SO3 (#14) by M06-SX => calculated widest gap near the Fermi level 8.094 eV, calculated gap between filled and empty levels 8.094 eV
Mg2Cd4SeTe5 (#25), neutral V_Te (site 2 of 5), 24-atom cell by optPBE-vdW => calculated widest gap near the Fermi level 1.067 eV, calculated gap between filled and empty levels 1.067 eV
ordered AlP0.25As0.25Sb0.5 (#82) by SOGGA11-X => calculated widest gap near the Fermi level 3.413 eV, calculated gap between filled and empty levels 3.413 eV
Ba2LaTaO6 (#148), Ca_Ba, 1 in 8 by DSH => calculated widest gap near the Fermi level 6.290 eV, calculated gap between filled and empty levels 6.290 eV
W2Fe3Al2 (R3m) by hybrid DFT (HSE06) => calculated widest gap near the Fermi level 0.492 eV, calculated gap between filled and empty levels 0.492 eV
Ga3PSb2 (#146), neutral O_i, 24-atom cell by HSEsol+SOC => calculated widest gap near the Fermi level 0.341 eV, calculated gap between filled and empty levels 0.341 eV
ordered Ge1.5Si1.5N4 (#9) by PBE0 => calculated widest gap near the Fermi level 5.690 eV, calculated gap between filled and empty levels 5.690 eV
ordered Ga0.4Al0.6As (#5), neutral As_Al (site 2 of 2), 40-atom cell by PBE0 (remark: doubtful) => calculated widest gap near the Fermi level 1.510 eV
Hg3S2Se (#8) by hybrid DFT (HSE06) => calculated widest gap near the Fermi level 0.252 eV, calculated gap between filled and empty levels 0.252 eV
KTl (Cmce), neutral O interstitial, 24-atom cell by TM => calculated widest gap near the Fermi level 0.218 eV, calculated gap between filled and empty levels 0.218 eV
ZrSn2PtS8 (C2/m), Ga substituting for Sn, 1 in 4 by DFT (PBEsol) => calculated widest gap near the Fermi level 0.482 eV, calculated gap between filled and empty levels 0.000 eV
γ-Ba4Ta2O9 (#176), Mn_Ta, 1 in 4 by DFT (r2SCAN) => calculated widest gap near the Fermi level 1.456 eV, calculated gap between filled and empty levels 0.434 eV
ilmenite NiTiO3 (R-3), Ir substituting for Ti, 1 in 8 by hybrid DFT (HSE06) (remark: not the ground state; doubtful) => calculated widest gap near the Fermi level 1.680 eV, calculated gap between filled and empty levels 1.040 eV, net spin moment of the cell 15 μB, largest spin moment on one atom 1.702 μB
CsBC4N4 (#88), neutral V_Cs, 40-atom cell by hybrid DFT (HSE06) => calculated widest gap near the Fermi level 7.298 eV, net spin moment of the cell 1 μB, largest spin moment on one atom 0.034 μB
CdZn6S7 (#160), Bi_Zn (site 2 of 6), 1 in 18 by B1WC => calculated widest gap near the Fermi level 1.261 eV, calculated gap between filled and empty levels 1.227 eV, net spin moment of the cell 1 μB, largest spin moment on one atom 0.342 μB
K2HN3C3O3 (#63), Si_C (site 2 of 2), 1 in 6 by WC => calculated widest gap near the Fermi level 3.961 eV, calculated gap between filled and empty levels 3.961 eV; vs measured: undoped K2HN3C3O3 (Cmcm): optical gap = 4.94 eV (UV absorption cut-off edge)
Ta2SnO6 (C2/c) by hybrid DFT (HSE06) => calculated widest gap near the Fermi level 3.125 eV, calculated gap between filled and empty levels 3.125 eV
Au2ZnAt4 (P-42m) by TM => calculated widest gap near the Fermi level 0.313 eV, calculated gap between filled and empty levels 0.313 eV
Sc2TiVO6 (#146), neutral Vac_Sc (site 2 of 2), 40-atom cell by revM06 (remark: not the ground state; doubtful) => calculated widest gap near the Fermi level 3.094 eV
RbGaH2 (#62), Ba_Rb, 1 in 16 by hybrid DFT (HSE06) (remark: doubtful: the k-mesh, or the interpolation on it, may be too coarse) => calculated widest gap near the Fermi level 1.913 eV
Ca2Ga2O5 (#46), Zn_Ga (6-fold site), 1 in 8 by DFT (PBEsol) (remark: doubtful: the moment doesn't fit the electron count, so bands are partly filled on this k-mesh) => calculated widest gap near the Fermi level 2.214 eV, calculated gap between filled and empty levels 0.000 eV
InSn5O3F3Br3 (P1), far pair by HISS => calculated widest gap near the Fermi level 2.566 eV, calculated gap between filled and empty levels 2.566 eV
Y2Te3 (Fddd) by HSE12s => calculated widest gap near the Fermi level 1.269 eV, calculated gap between filled and empty levels 1.269 eV
Na2YScSe4 (#10), neutral V_Sc, 32-atom cell by hybrid DFT (HSE06) => calculated widest gap near the Fermi level 2.140 eV, calculated gap between filled and empty levels 0.000 eV, largest spin moment on one atom 0.289 μB
BaRhBiO6 (P312), neutral O interstitial, 27-atom cell by DFT (PBEsol) => calculated widest gap near the Fermi level 0.703 eV, calculated gap between filled and empty levels 0.000 eV
SiN2 (#205), Cl_N, 1 in 16 by GW (G₀W₀@HSE06) => calculated widest gap near the Fermi level 4.567 eV, calculated gap between filled and empty levels 4.567 eV
Bi2Ge3O9 (P63/m), Mn substituting for Bi, 1 in 4 by sX-LDA => calculated widest gap near the Fermi level 2.823 eV, calculated gap between filled and empty levels 2.823 eV, net spin moment of the cell 4 μB, largest spin moment on one atom 4.033 μB
Cs2SiH6 (Fm-3m) by r²SCAN+D3(BJ) => calculated widest gap near the Fermi level 2.895 eV, calculated gap between filled and empty levels 2.895 eV
CaN6 (#70), As_N (2-fold site), 1 in 36 by DD-r²SCANH => calculated widest gap near the Fermi level 5.175 eV, calculated gap between filled and empty levels 5.175 eV
alpha-Al2O3 by DD-RSH-CAM => calculated widest gap near the Fermi level 10.10 eV, calculated gap between filled and empty levels 10.10 eV; vs measured: band gap = 8.7 eV (hR10, ceramic, >99% purity)
LiMnSb (#129) by hybrid DFT (HSE06) => calculated widest gap near the Fermi level 1.283 eV, calculated gap between filled and empty levels 1.283 eV, largest spin moment on one atom 4.509 μB
TlCuHfSe3 (#63), Cd_Tl, 25% Cd by B3LYP => calculated widest gap near the Fermi level 0.452 eV, calculated gap between filled and empty levels 0.000 eV